Simulation summary

According to r2SCAN, CrAg$_3$Te$_4$ (P-42m) has a N(E) within ~0.4 eV of E$_F$ of 0.562 states/eV per atom, a spin polarisation near the Fermi level of 24.85 %, a largest local spin magnetic moment μ$_{spin}$ of 2.786 μB and a ΔE vs. P-43m order of 0.502 meV/atom.
According to MS0, TaS2 (P21/c) has a N(E) within ~0.4 eV of E$_F$ of 0.297 states/eV per atom.
At the TM level, β-cobalt metal (spins up-up-down-down) shows a N(E) within ~0.4 eV of E$_F$ of 2.324 states/eV per atom, a largest local spin magnetic moment μ$_{spin}$ of 0.000 μB and an energy relative to the state initialized with parallel spins of 252.5 meV per Co atom. Experiment gives Co (cubic close-packed (fcc), nanocrystalline, Fm-3m) an ordered moment of 1.8 μB (film, 21.6 nm, for Co, 300 K, SQUID magnetometry).
At the PBEsol level, Co$_5$Ga$_6$ (Immm) (-2% uniaxial strain along [100]) shows a N(E) within ~0.4 eV of E$_F$ of 0.553 states/eV per atom, an energy relative to the unstrained structure of 3.847 meV/atom and a uniaxial stress (tension positive) of -4.845 GPa.
According to r2SCAN, MnP (manganese monophosphide) (Pnma) has a N(E) within ~0.4 eV of E$_F$ of 0.456 states/eV per atom, a spin polarisation near the Fermi level of -39.34 % and a largest local spin magnetic moment μ$_{spin}$ of 1.833 μB. Experiment gives it an ordered moment of 1.29 μB (for Mn).
At the r2SCAN level, NbW$_4$Si$_3$C$_8$ (P3m1) shows a N(E) within ~0.4 eV of E$_F$ of 0.439 states/eV per atom.
At the HSE06 level, La$_{10}$Ag$_8$ZnAu (I4/mmm) shows a N(E) within ~0.4 eV of E$_F$ of 0.777 states/eV per atom.
At the PBEsol level, Pb$_3$MgSnSe$_5$ (R-3m) (R-3m order with 0% unlike pairs) shows a N(E) within ~0.4 eV of E$_F$ of 0.052 states/eV per atom and a ΔE vs. R3m order of -4.217 meV/atom.
At the SG4 level, YCu$_2$P$_2$Te$_2$O$_4$ (I4/mmm) shows a N(E) within ~0.4 eV of E$_F$ of 0.239 states/eV per atom.
According to r2SCAN+rVV10, HfScIr$_2$ (Pm-3m) has a N(E) within ~0.4 eV of E$_F$ of 0.673 states/eV per atom and a ΔE vs. Fm-3m order of 3.845 meV/atom.
According to rev-vdW-DF2, Zr3TiSe2Te6 (P2/m) (remark: doubtful: the average over energy may be far from the value at the Fermi level itself, and can even change the other way) has a N(E) within ~0.4 eV of E$_F$ of 0.378 states/eV per atom.
At the r2SCAN level, Nb$_3$WTi$_2$C$_6$ (P-3m1) shows a N(E) within ~0.4 eV of E$_F$ of 0.341 states/eV per atom.
At the r2SCAN+rVV10 level, Ge7SiC8 (R3m) (at 0.5 GPa) shows a N(E) within ~0.4 eV of E$_F$ of 0.142 states/eV per atom.
At the PBEsol level, Ir$_5$Ni$_2$Si$_2$Ge$_2$ (P3m1) (on the lattice of Co5Ni2Si2Ge2) shows a N(E) within ~0.4 eV of E$_F$ of 0.527 states/eV per atom.
At the PBEsol level, Ti5TaRu6 (Cmmm) (-3% biaxial strain in the (100) plane, other dimensions held) shows a N(E) within ~0.4 eV of E$_F$ of 0.430 states/eV per atom, an energy relative to the unstrained structure of 51.38 meV/atom and an average in-plane normal stress (+ tensile, − compressive) of -19.86 GPa.
At the r2SCAN+D3(BJ)-ATM level, TiNb$_{15}$ (Pm-3m) (+0.8% biaxial strain in the (110) plane) shows a N(E) within ~0.4 eV of E$_F$ of 1.395 states/eV per atom, an energy relative to the unstrained structure of 1.144 meV/atom and an average in-plane normal stress (+ tensile, − compressive) of 0.943 GPa.